When a 2D form of ordered Hf0.25Zr0.75Se1.5S0.5 is calculated with PBEsol, the IP is 5.64 eV.

We ran PBEsol on LaHfNO2 [#74] and found that its E_f is -2.85 eV per atom.

When Mn6MgInC2 [#225] (no spin) is calculated with LDA (remark: doubtful: it includes the strain energy of another functional's geometry), the energy relative to the FM-initialized state is 102.1 meV per Mn atom.

When LiScS2 [R-3m] (-3% biaxial strain in the (0001) plane, other dimensions held) is calculated with PBE+D3(BJ)-ATM (remark: without LO-TO splitting), the maximum zone-center phonon frequency (no LO-TO splitting) is 393 cm-1.

We ran r2SCAN on rock-salt TiN [#225] (-3% uniaxial strain along [001]) and found that its lowest Γ-point phonon frequency excluding acoustic modes (imaginary reported as negative) is 503.2 cm-1.

We ran optB88-vdW on YPt2Ga2 [#139] (-4.5% biaxial strain in the (110) plane) and found that its average DOS within approximately ±0.2 eV of the Fermi level is 0.510 states/eV per atom.

We ran rev-vdW-DF2 on CdTeMoO6 [#113] and found that its E_f is -1.67 eV per atom.

We ran LDA on ordered Si0.375Ge0.625 [#8] (+1% biaxial strain in the (001) plane) and found that its volume is 21.2 Å³/atom.

When HfSiO4 [#216] is calculated with PBEsol (remark: doubtful: it includes the strain energy of another functional's geometry), the E_f is -2.98 eV per atom. Experiment gives HfSiO4 (I41/amd) a formation enthalpy of -2050 kJ/mol (powder, 298 K, drop solution calorimetry).

We ran PBE on IrCo2Ni [#47] (+3.6% shear strain between [010] and [001]) (remark: not the ground state) and found that its average nearest-neighbour interatomic distance is 2.493 angstrom, its smallest first-neighbour distance of nickel is 2.498 angstrom and its longest Ni–neighbour distance in the first coordination sphere is 2.584 angstrom.

We ran HSE06@PBE on ordered MoS0.75Se1.25 [#156] (P3m1 order with 25% unlike pairs) and found that its calculated direct band gap is 1.096 eV.

When ZrN [P63/mmc] is calculated with r2SCAN, the density is 6.957 g/cc, the average nearest-neighbour interatomic distance is 2.327 angstrom, the a-axis lattice constant is 3.206 angstrom, the c lattice constant is 5.642 angstrom and the average distance from the Zr site to its 6 nearest neighbors is 2.327 angstrom. As measured, ZrN (rocksalt, Fm-3m) has a density of 7.3 g/cm³ (X-ray density).

We ran PBE on Ti3Te4 [C2/m] (+1% biaxial strain in the (001) plane) and found that its a-axis lattice constant is 14.55 angstrom, its lattice constant b is 3.848 angstrom, its c lattice constant is 7.058 angstrom, its density is 6.312 g/cc, its average nearest-neighbour interatomic distance is 2.767 angstrom and its smallest first-neighbour distance of titanium is 2.723 angstrom.

When a 2D form of PtSe2 (-0.5% uniaxial strain in its plane, at right angles to a shortest lattice vector) is calculated with LAK (remark: doubtful), the m_e* is 0.32 m_0.

We ran PBE on ordered Si0.5Ge0.5 [#11] (-2.4% biaxial strain in the (001) plane) and found that its a-axis lattice constant is 5.465 angstrom, its lattice constant b is 3.878 angstrom, its c lattice constant is 8.043 angstrom, its density is 3.925 g/cc, its average nearest-neighbour interatomic distance is 2.377 angstrom and its smallest first-neighbour distance of silicon is 2.352 angstrom.

When PbSi4C7 [#174] is calculated with PBE+D3(BJ), the volume is 13.5 Å³/atom.

When ordered Ta1.5Nb1.5CN2 [#6] (-1.5% biaxial strain in the (010) plane) is calculated with LDA, the average DOS within approximately ±0.4 eV of the Fermi level is 0.239 states/eV per atom.

We ran optB88-vdW on TaW6N7 [R-3] (remark: doubtful: the average over energy may be far from the value at the Fermi level itself, and can even change the other way) and found that its average DOS within approximately ±0.4 eV of the Fermi level is 0.399 states/eV per atom.

When HfMoC [#62] is calculated with PBE, the volume is 14.3 Å³/atom.

When CSi7 [#115] is calculated with PBEsol, the bulk modulus B_0 is 108 GPa.

When ordered W0.5Mo0.5O2 [#14] is calculated with PBE, the E_f is -1.89 eV per atom.

We ran HSE06@PBE on Li3PS4 [I-42m] (+2% uniaxial strain along [110], other dimensions held) and found that its calculated direct band gap is 4.006 eV.

We ran PBE on ordered Hf0.5Zr0.5O2 [#115] (-0.5% biaxial strain in the (001) plane) and found that its volume is 11.3 Å³/atom.

We ran PBEsol on Al3PAsSb [#8] (+3% biaxial strain in the (001) plane) and found that its E(ε) − E(0) is 15.31 meV atom⁻¹ and its average in-plane normal stress (+ tensile, − compressive) is 3.347 GPa.